DFT results

crystal & space group & theory & result & experiment \\
\hline
SnSe₂ & I-42d & r2SCAN+rVV10 & C11 29.4 GPa; C12 6.4 GPa; C13 21.7 GPa; C33 38.4 GPa; C44 20.7 GPa; C66 11.4 GPa & - \\
ScCo₃As₂ & C2/m & r2SCAN & ρλ along the worst axis 61.5 ×10⁻¹⁶ Ω m²; current spin polarization -3 % & - \\
LaNiIn₂ & Cmcm & r2SCAN & C44 30.4 GPa; C55 63.5 GPa; C66 22.4 GPa & - \\
NiWO4 & C2/m & HSE06 & largest sphere-integrated Ni moment magnitude 1.72 Bohr magnetons & NiWO4 (P2/c): ordered moment 2.25 μB (for Ni, by neutron diffraction, on a single crystal) \\